Calculated properties

crystal	symmetry	system	functional	remark	result	lab value
Pb$_4$Sn$_2$TaAsO$_{13}$	P2$_1$, No. 4	-	r2SCAN meta-GGA	-	total magnetic moment per atom 0.0 μB per atom	-
ZnN2O2F4	C2/m	-	r²SCAN+rVV10	-	incompressibility 51 GPa	-
Pt$_5$Al$_2$O$_4$	P$\bar{3}$m1, No. 164	(01$\bar{1}$1) surface	r2SCAN meta-GGA	-	electron work function 5.2 eV	-
Ca$_3$Bi$_2$Te$_6$	P2/m, No. 10	-	HSE06 hybrid DFT	-	calculated E$_g$ (direct) 1.67 eV	-
Ba$_2$WO$_5$	P4mm, No. 99	-	r2SCAN meta-GGA	-	calculated band gap E$_g$ 3.5 eV	Ba2WO5 (Pnma): band gap = 3.9 eV (powder, UV-vis diffuse reflectance)
Si15C16P	I-43m	(110) surface	r2SCAN meta-GGA	-	specific surface energy 2.9 J m-2	-
VCoSi	Pnma	-	r2SCAN meta-GGA	-	largest local moment 1.05 Bohr magnetons; saturation magnetisation μ_0M_s 0.00 T; ferromagnetic stabilization energy relative to the lowest competing magnetic order -29 meV per magnetic atom	-
Bi6TeO12	C2/m	-	r2SCAN meta-GGA	-	total magnetic moment per atom 0.0 μB per atom	-
monoclinic ferric orthophosphate	-	-	r²SCAN+U	-	shear modulus μ 31 GPa; elastic modulus (E) 79 GPa	-
Nb$_{12}$RhGe$_3$	Fm$\bar{3}$, No. 202	(2 0 1) surface	r2SCAN meta-GGA	-	specific surface energy 2.3 J m-2	-
Ra$_6$Pt$_2$TlBi	Amm2, No. 38	-	r²SCAN+rVV10	-	ΔE$_f$ -0.7 eV atom⁻¹	-
Al4As2S3	Pca21	-	r²SCAN+rVV10	-	mean atomic volume 22 Å3/atom	-
Li$_2$MgGeTe$_4$	I$\bar{4}$, No. 82	-	Meep, on r²SCAN+rVV10 with the gap of HSE06	-	248 nm extinction ratio as a wire-grid polarizer 44.2 dB; transmission of the wire grid at 248 nm 36 %	-
ScZr3Te4	P-3m1	(10-14) surface	r²SCAN+rVV10	-	electron work function 3.6 eV	-
LiGaGeO4	P4122	-	HSE06 hybrid DFT	-	calculated E$_g$ (direct) 4.80 eV; calculated E$_{gap}$ with SO coupling 4.80 eV; volumetric mass density 5.32 g/cm3; decomposition energy (negative if stable) 44 meV atom⁻¹	-
ordered In$_2$Ga$_{1.5}$Al$_{1.5}$O$_6$N	P$\bar{6}$m2, No. 187	-	HSE06 hybrid DFT	-	calculated band gap E$_g$ 2.7 eV	-
Li$_3$InP$_2$	P4$_2$/nmc, No. 137	-	HSE06 hybrid DFT	-	calculated E$_g$ (direct) 1.77 eV; calculated E$_{gap}$ with SO coupling 1.75 eV; volumetric mass density 3.07 g/cm3; decomposition energy (negative if stable) -42 meV atom⁻¹	Li3InP2 (I41/acd): band gap = 1.99 eV (powder, UV-Vis reflectance)
BaCoN	Cmcm, No. 63	-	r2SCAN meta-GGA	-	largest local moment 1.47 Bohr magnetons; saturation magnetisation μ_0M_s 0.00 T; ferromagnetic stabilization energy relative to the lowest competing magnetic order -7 meV per magnetic atom	-
Sc$_2$NSe	P6$_3$/mmc, No. 194	spin-orbit: if heavy	r2SCAN meta-GGA	-	phonon-limited resistivity at 300 K along the most conductive direction (r2SCAN, with any spin-orbit correction) 26.87 micro-ohm cm; resistivity anisotropy ρ$_{max}$/ρ$_{min}$ (r2SCAN, with any spin-orbit correction) 16.41; phonon contribution to the resistivity at 77 K from Ziman's formula with the r2SCAN functional and any spin-orbit coupling (SOC) correction 2.54 micro-ohm cm; relative increase in electron-phonon resistivity with temperature at 300 K in r²SCAN (spin-orbit correction included, if any) 0.431 % per K; Drude momentum relaxation time of electrons at 300 K in r2SCAN, with any spin-orbit coupling correction included 10.1 fs; Drude plasma frequency from r2SCAN, SOC-corrected where applicable 3.52 eV	-
CsKPdC2	P3m1	-	r2SCAN meta-GGA	-	ΔE$_f$ 0.0 eV atom⁻¹	-
FeAsP	Pmn2$_1$, No. 31	temperature: 900, bands: hse06, carriers: holes, doping: 19	strained cells' stresses (r²SCAN)	-	longitudinal modulus C$_L$ as entered in AMSET 361 GPa	-
Fe5Ge2Te2	P-3m1	-	r2SCAN meta-GGA	the magnetic order is undecided	total magnetic moment per atom 1.3 μB per atom	-
Cd2NiMnO4	P2/c	-	r²SCAN+U	-	volumetric mass density 7.26 g/cm3; decomposition energy (negative if stable) 52 meV atom⁻¹	-
Cs2HgGe	Cmcm	-	r²SCAN+rVV10	-	calculated band gap E$_g$ 0.3 eV	-